First-principles data

InGa2BSb3P [Cm]
functional: PBEsol
volume per atom: 24.9 Å³ per atom

Sr2GeO4 [P21/m]
functional: r2SCAN+D3(BJ)
volume per atom: 15.5 Å³ per atom

RbTlS [P3m1]
functional: PBEsol
volume per atom: 33.2 Å³ per atom

CsMgCuSe2 [Cmme]
functional: MS-B86bl
volume per atom: 30.9 Å³ per atom

spinel Ni2GeO4, at 16 GPa
functional: PET-OMat-S (machine-learned potential)
volume per atom: 9.5 Å³ per atom

tellurobismuthite (Bi2Te3), -1.2% uniaxial strain along [1-100]
functional: rVV10
volume per atom: 36.0 Å³ per atom
experiment: unstrained Bi2Te3 (R-3m): volume = 33.87 Å³/atom (diffraction)

AgAlSiSe4 [I-4]
functional: r2SCAN
volume per atom: 24.8 Å³ per atom

TlCoF6 [R-3]
functional: PBEsol
volume per atom: 13.8 Å³ per atom